Simulation summary

LaTi6O12 (001) surface (C2/m, No. 12) | r2SCAN | surface energy per unit area: 0.76 J m⁻²
monoclinic PdSe2 | r2SCAN | computed E_gap: 0.14 eV [expt.: PdSe2 (Pbca): band gap 0.4 eV (powder, resistivity)]
Na4Ba3P4 (Immm, No. 71) | r²SCAN+rVV10 | magnetic moment: 0.00 Bohr magnetons per atom
La8Ge5Te (I-4), (100) surface | r2SCAN | surface energy per unit area: 0.88 J m⁻²
HfZn (310) surface (Pm-3m, No. 221) | r2SCAN | work function φ: 3.96 eV
Zn2TeO5 (Cmcm, No. 63) | r2SCAN | enthalpy of formation: -1.34 eV per atom
ScTiVO4 (P4122, No. 91) | r²SCAN+U | enthalpy of formation: -3.11 eV per atom
ZnMo2O4 (Ima2, No. 46) | r2SCAN | maximum magnetic moment on an individual atom: 0.66 μB | saturation magnetization: 0.00 T | Fermi-level spin polarization magnitude: 0.00 %